| Compound | Symmetry | System | Theory | Remark | net spin moment [Bohr magnetons per atom] | observed |
|---|---|---|---|---|---|---|
| Fe₃W | Pm3̄m, no. 221 | - | DFT-PBEsol | - | 0.4 | - |
| AlB2-type MnB2 | P6/mmm | +0.75% uniaxial strain along [1-100] | DFT-PBEsol | - | 0.0 | unstrained MnB2 (AlB2 type, P6/mmm): saturation moment per atom 0.0633 μB |
| Mn2FeGa | P4/mmm | - | AM05 | - | 1.4 | Mn2FeGa (tetragonal Heusler (D0_22-type), I4/mmm): saturation moment per atom 0.1775 μB (5 K, magnetometry) |
| Hf2CrMn2Fe | C2/m | - | vdW-DF-cx | doubtful | 0.5 | - |
| Mn₂La₂O₃Te₂ | I4/mmm, no. 139 | - | LDA+U | - | 0.0 | - |
| InTiSc₂O | P4/mmm, no. 123 | - | DFT-HSE06 | - | 0.3 | - |
| SmIr2Ge2 | I4/mmm | - | LDA+U | - | 1.2 | - |
| HgRuSr₂O₆ | C2/m, no. 12 | - | WC | - | 0.2 | - |